Computed values

rubidium mercury scandium fluoride (RbHgScF6) (P312), uniaxial [11-20] strain of +2.4% / r2SCAN meta-GGA / calculated bandgap energy: 3.98 eV
intermetallic SrAg5 (F-43m) / PBEsol+D3 / calculated bandgap energy: 0.00 eV
MgCd2Te3 (Cmc21), on the lattice of MgHg2Te3 / r2SCAN meta-GGA / calculated bandgap energy: 1.81 eV
Na2ScInCl6 (R3), on the lattice of Na2ScInBr6 / HSE06 hybrid DFT / calculated bandgap energy: 4.44 eV
Ga2Al3P4As (Imm2), P = 8 GPa / RS-DDH / calculated bandgap energy: 2.04 eV
InGaS3 (Cmc21), +1.5% biaxial strain in the (010) plane, other dimensions held / HSE12+SOC / calculated bandgap energy: 2.91 eV [observed: unstrained InGaS3 (P61): band gap = 2.73 eV (imaging spectroscopic ellipsometry)]
Zr2TiPt3GeSi2 (Imm2), +1.5% shear strain between [010] and [001] / PBE0 / calculated bandgap energy: 2.30 eV
intermetallic BaSrSn (P4/nmm), at the lattice parameters of BaCaSn / HSE06 hybrid DFT / calculated bandgap energy: 0.34 eV
strontium zinc phosphide (SrZnP) (C2/m), at the lattice parameters of CaZnP / PBEsol+D3(BJ) / calculated bandgap energy: 0.52 eV
intermetallic Pd3In (Pmm2) / DFT-LDA / calculated bandgap energy: 0.00 eV
intermetallic V4CrFe (P4/mmm) / HSEsol / calculated bandgap energy: 0.00 eV
yttrium scandium bismuth oxide (YScBi2O8) (P2) / mTASK / calculated bandgap energy: 2.20 eV